First-principles data

* CaF2-type NiSi2, biaxial ε∥ = +3%, (001) plane: PET-MAD-S 1.6 (machine-learned potential) (remark: without LO-TO splitting) highest optical phonon frequency at Γ 357 cm-1
* Fe2Se3O9 (P63/m), +3% uniaxial strain parallel to [0001]: DFT-PBEsol (remark: not the ground state) electron effective mass 1.77 mₑ
* SiSn (F-43m): PET-MAD-S 1.6 (machine-learned potential) polycrystalline shear wave velocity 2.483 km/s, Debye temperature (elastic) 273.8 K
* ZnSiN2 (P3m1): MACE-MPA-0 (machine-learned potential) volume 10.9 Å3/atom
* MgFeBO4 (Pnma): PBE+U heat of formation -2.56 eV per atom
* alpha-Li3N, biaxial ε∥ = +1%, (0001) plane: DFT-PBE energy difference ΔE with respect to the unstrained lattice 1.017 meV/atom, avg. in-plane stress (+ = tension) 1.446 GPa
* LaC2 (I4/mmm), on the lattice of YC2: MACE-MPA-0 (machine-learned potential) (remark: without LO-TO splitting) highest optical phonon frequency at Γ 1717 cm-1
* hexagonal close-packed Al, hexagonal close-packed starting structure: LAK volume 15.9 Å3/atom; vs experiment: Al (Fm-3m): volume 16.41 Å³/atom (diffraction)
* Li3Ag (Fm-3m): vdW-DF2 lowest zone-center optical phonon frequency (negative if imaginary) 167.5 cm-1
* TiWCoAl (Pmmm): PET-OMat-S (machine-learned potential) bulk modulus B 171 GPa
* ordered Hf0.25Ti0.75O2 (Cm), at 20 gigapascals: GFN1-xTB (tight binding) (remark: doubtful) directionally averaged hole effective mass (harmonic mean) 2.312 mₑ
* scheelite-type AgReO4: GLLB-SC calculated band gap Eg 3.76 eV
* CeOTe (F-43m): r²SCAN+D3(BJ) (remark: doubtful) electron effective mass 4.35 mₑ
* ordered Sn0.375Si0.125Ge0.5 (P3m1), biaxial ε∥ = +1%, (0001) plane: PET-MAD-S 1.6 (machine-learned potential) volume 27.6 Å3/atom
* NaCl-type TlI: DFT-r2SCAN calculated band gap Eg 2.47 eV; vs experiment: TlI (Cmcm): band gap 2.79 eV
* MgGeN2 (P3m1): DFT-PBE volume 12.3 Å3/atom